Computed values

At the r²SCAN level, Ge3As4 in I-43d, no. 220 (remark: without LO-TO splitting) shows an ω_max(Γ) of 267 1/cm.
At the PBE level, B1 ZrN (remark: without LO-TO splitting) shows an ω_max(Γ) of 481 1/cm.
According to PET-OMat-S (machine-learned potential), Tl2InBi3 in P-3m1, no. 164 (remark: without LO-TO splitting) has an ω_max(Γ) of 80 1/cm.
At the MACE-MPA-0 (machine-learned potential) level, Cd2Au in I4/mcm, no. 140 (remark: without LO-TO splitting) shows an ω_max(Γ) of 162 1/cm.
At the LDA level, AlInN2 in R-3m, no. 166 (+2.25% uniaxial strain parallel to [0001]) (remark: without LO-TO splitting) shows an ω_max(Γ) of 605 1/cm.
According to PET-MAD-S 1.6 (machine-learned potential), PdCuSn8 in C222, no. 21 (remark: without LO-TO splitting) has an ω_max(Γ) of 150 1/cm.
According to PET-MAD-S 1.6 (machine-learned potential), In2AlP2Sb in I-4m2 (remark: without LO-TO splitting) has an ω_max(Γ) of 383 1/cm.
According to MACE-MPA-0 (machine-learned potential), Mg4PbP2Bi2 in P4/mmm, no. 123 (remark: without LO-TO splitting) has an ω_max(Γ) of 359 1/cm.
At the SevenNet-0 (machine-learned potential) level, Ag3Cu3Sn2 in Pm, no. 6 (remark: without LO-TO splitting) shows an ω_max(Γ) of 173 1/cm.
At the PBEsol level, In2PAs in P-4m2, no. 115 (+1.2% (001) biaxial strain) (remark: without LO-TO splitting) shows an ω_max(Γ) of 290 1/cm.
At the PBE level, Heusler LuCu2In in Fm-3m (at 15 GPa) (remark: without LO-TO splitting) shows an ω_max(Γ) of 194 1/cm.
According to PBE, cubic SrTiO3 ((001) in-plane biaxial strain of +1.5%, no out-of-plane cell relaxation) (remark: without LO-TO splitting) has an ω_max(Γ) of 493 1/cm. Measurements on unstrained SrTiO3 (cubic perovskite, Pm-3m) find a highest zone-centre phonon of 546 cm⁻¹ (earlier experimental reports).
At the PBE level, a free-standing 2D crystal of MoSe2 (biaxially strained in plane by +0.5%) (remark: without LO-TO splitting) shows an ω_max(Γ) of 342 1/cm.
At the SevenNet-0 (machine-learned potential) level, Mg2ZnO3 in P-3m1, no. 164 (-3% strain along the [0001] axis, no transverse cell relaxation) (remark: without LO-TO splitting) shows an ω_max(Γ) of 617 1/cm.
According to MACE-MPA-0 (machine-learned potential), Sr2HfSnO6 in Fm-3m, no. 225 (remark: without LO-TO splitting) has an ω_max(Γ) of 789 1/cm.
At the PBEsol level, CdZnF4 in Cmmm, no. 65 (-1% uniaxial strain parallel to [100]) (remark: without LO-TO splitting) shows an ω_max(Γ) of 490 1/cm.